titanium chromium manganese oxide (TiCr2MnO8) (Cm); PBEsol; atomic volume 11.0 Å^3/atom
cesium rubidium cadmium antimonide (CsRbCd2Sb2) (P4mm); HSE06; atomic volume 36.2 Å^3/atom
1T-TiS2 (P-3m1); rev-vdW-DF2; atomic volume 18.7 Å^3/atom; vs experimental value: volume = 18.96 Å³/atom (diffraction)
cesium bromide (CsBr2) (I4/mmm); r2SCAN; atomic volume 45.2 Å^3/atom
MnRe5Cd2Ge4 (Cmmm); PBEsol (remark: not the ground state); atomic volume 17.4 Å^3/atom
Ta-Ni-Al compound TaNi3Al2 (P4/mmm); MACE-MPA-0 (machine-learned potential); atomic volume 12.7 Å^3/atom
strontium tin oxide (Sr4SnO6) (R-3c); MACE-MPA-0 (machine-learned potential); atomic volume 16.0 Å^3/atom
hafnium sulfide (HfS) (I41md); r2SCAN; atomic volume 17.1 Å^3/atom
Ru2La2Na3CsO12 (P-4m2); N12; atomic volume 15.0 Å^3/atom
Fe-Co-Pt compound Fe3Co2Pt4 (C2/m); EAM (force field); atomic volume 12.6 Å^3/atom
Sn3TeSe8 (R-3m); rVV10; atomic volume 27.8 Å^3/atom
SrB2C2 (I4/mcm); PBEsol; atomic volume 11.6 Å^3/atom